Calculated properties

| formula | symmetry | case | method | remark | result | measured |
|---|---|---|---|---|---|---|
| MnPd14Ga | P4/mmm | neutral Mn-on-Pd antisite (site 3 of 5), 32-atom cell | DFT (PBEsol) | - | density of states within about 0.4 eV of the Fermi energy 1.126 states/eV per atom; spin polarization P close to the Fermi level 6.50 %; total spin magnetic moment of the cell 14.35 μB; highest spin moment of any atom 3.935 μB | - |
| ZrRhCuSi2 | I-4m2 | neutral Zr-on-Cu antisite, 25-atom cell | rMS-RPBEl | - | density of states within about 0.4 eV of the Fermi energy 0.338 states/eV per atom | - |
| In6Te4Se3S | P1 | - | r2SCAN meta-GGA | - | density of states within about 0.4 eV of the Fermi energy 0.223 states/eV per atom | - |
| Ba5Ga5Sn | P-6m2, No. 187 | strontium incorporated on the barium sublattice (Sr_Ba) (14-fold site), 1/15 substitution | r2SCAN meta-GGA | - | density of states within about 0.4 eV of the Fermi energy 0.363 states/eV per atom | - |
| Y3Pd2Zn | P-3m1, No. 164 | neutral vacant yttrium site (Va_Y) (next to 7 Pd, 6 Y and 1 Zn), cell size N_atoms = 36 | DFT (PBEsol) | - | density of states within about 0.4 eV of the Fermi energy 0.682 states/eV per atom | - |
| HfNiCuIn | P-3m1, No. 164 | - | r²SCAN+rVV10 | - | density of states within about 0.4 eV of the Fermi energy 0.474 states/eV per atom | - |
| La2Pd4AgGa3 | P-4m2, No. 115 | - | mBEEF | doubtful: the k-mesh, or the interpolation on it, may be too coarse | density of states within about 0.4 eV of the Fermi energy 0.539 states/eV per atom | - |
| TaFe | Pm-3m | neutral Fe-on-Ta antisite, 32-atom cell | r2SCAN meta-GGA | - | density of states within about 0.4 eV of the Fermi energy 0.677 states/eV per atom; spin polarization P close to the Fermi level 43.35 %; total spin magnetic moment of the cell 19.1 μB; highest spin moment of any atom 3.077 μB | - |
| Hf4Zr2MnZn5 | Cm, No. 8 | - | optPBE-vdW | - | density of states within about 0.4 eV of the Fermi energy 0.534 states/eV per atom | - |
| La4AgAl | P4/mmm, No. 123 | neutral antisite aluminum on the lanthanum sublattice (Al_La) (next to 4 Ag, 1 Al and 9 La), cell size N_atoms = 24 | r2SCAN meta-GGA | - | density of states within about 0.4 eV of the Fermi energy 1.065 states/eV per atom | - |
| SrIr2SnSb | P4/nmm, No. 129 | - | HSE06 hybrid DFT | - | density of states within about 0.4 eV of the Fermi energy 0.433 states/eV per atom; VRH shear modulus G 41.90 GPa; VRH-averaged elastic modulus E 113.1 GPa; stiffness matrix element C11 154.7 GPa; stiffness matrix element C12 106.1 GPa; stiffness matrix element C13 104.1 GPa | - |
| Hf5Si3 | P-31m | Sr substituting for Hf (15-fold site), 1 in 30 | DFT (PBEsol) | - | density of states within about 0.4 eV of the Fermi energy 0.493 states/eV per atom | - |
| Fe3O4 | I41/amd | Si substituting for Fe (4-fold site), 1 in 12 | v2-sregTM | - | density of states within about 0.4 eV of the Fermi energy 0.553 states/eV per atom; spin polarization P close to the Fermi level -68.10 %; total spin magnetic moment of the cell 50 μB; highest spin moment of any atom 3.983 μB | - |
| YGa4Al | Pmma | - | DFT-LDA | - | density of states within about 0.4 eV of the Fermi energy 0.357 states/eV per atom | - |
| Mo5CuAl2 | P-4m2 | neutral Mo vacancy (next to 4 Al, 2 Cu and 8 Mo), 32-atom cell | r²SCAN+SOC | - | density of states within about 0.4 eV of the Fermi energy 0.593 states/eV per atom | - |
| Mo7Cr | R-3m, No. 166 | tungsten incorporated on the chromium sublattice (W_Cr), 1/4 substitution | r2SCAN meta-GGA | - | density of states within about 0.4 eV of the Fermi energy 0.653 states/eV per atom | - |
| CaV2O4 | Cmcm, No. 63 | - | r²SCAN+rVV10 | - | density of states within about 0.4 eV of the Fermi energy 0.402 states/eV per atom; spin polarization P close to the Fermi level 98.99 %; highest spin moment of any atom 1.601 μB | CaV2O4 (monoclinic distorted CaFe2O4-type, P21/c): ordered moment 0.97 μB (single crystal, for V, 6 K, single-crystal neutron diffraction) |
| Pt5AlSi | P4/mmm, No. 123 | - | BLYP | - | density of states within about 0.4 eV of the Fermi energy 0.443 states/eV per atom | - |
| Ta3Fe8Sn | R3m | - | mBEEF | - | density of states within about 0.4 eV of the Fermi energy 0.766 states/eV per atom; spin polarization P close to the Fermi level -15.81 %; highest spin moment of any atom 2.007 μB | - |
| LuPd2Si | Pnma, No. 62 | bismuth incorporated on the silicon sublattice (Bi_Si), 1/8 substitution | N12 | - | density of states within about 0.4 eV of the Fermi energy 0.390 states/eV per atom | - |
| Ti5MoZn4 | P4/mmm | neutral Ti vacancy (site 3 of 3), 40-atom cell | r²SCAN+rVV10+SOC | - | density of states within about 0.4 eV of the Fermi energy 0.826 states/eV per atom | - |
| (1 1 0)-oriented Y3AlN surface | Cmcm, No. 63 | 13.6 Å slab | HSE06 hybrid DFT | - | density of states within about 0.4 eV of the Fermi energy 0.546 states/eV per atom | - |
| infinite-layer SrCuO2 | - | germanium incorporated on the copper sublattice (Ge_Cu), 1/8 substitution | DFT (PBEsol) | - | density of states within about 0.4 eV of the Fermi energy 0.138 states/eV per atom | - |
| MgZr3Co4 | C2/m, No. 12 | - | r2SCAN meta-GGA | - | density of states within about 0.4 eV of the Fermi energy 0.445 states/eV per atom; spin polarization P close to the Fermi level 32.96 %; highest spin moment of any atom 1.260 μB | - |